Compound & Symmetry & System & Theory & Calculated band gap [eV] & experiment \\
\hline
As2S3 & Pnma & - & HSE12 & 2.0 & As2S3 (monoclinic, P21/c): band gap 2.6 eV \\
HfGe$_3$O$_8$ & Cmmm, orthorhombic & - & LDA & 2.0 & - \\
rutile germanium(IV) oxide & - & - & HSE06 & 3.7 & band gap 4.68 eV (rutile) \\
EuTi$_2$Ir$_2$ & I4/mmm, tetragonal & - & HSE06 & 0.0 & - \\
HPbSeBr & C2/m & - & HSEsol & 2.3 & - \\
SrCaNCl & P-6m2 & - & HSE12s & 3.4 & - \\
YScAl$_2$N$_4$ & C2/m, monoclinic & - & RS-DDH & 1.7 & - \\
SnGe$_3$O$_4$ & P1, triclinic & biaxially strained by +1.5% in the (001) plane & r²SCAN & 1.9 & - \\
TaRu5 & P4/mmm & - & HSE06 & 0.0 & - \\
Ta$_2$Se & P4/nmm, tetragonal & ε = -2.4% along [110], all other strain components zero & MN15-L & 0.0 & unstrained Ta2Se (P4/nmm): band gap 0 eV (a metal, no gap) \\
Sc5Co4Fe & P4/mmm & - & r2SCAN+rVV10 & 0.0 & - \\
Ba$_2$GaO$_3$Br & P4/nmm, tetragonal & - & GW (G₀W₀@PBE) & 3.1 & - \\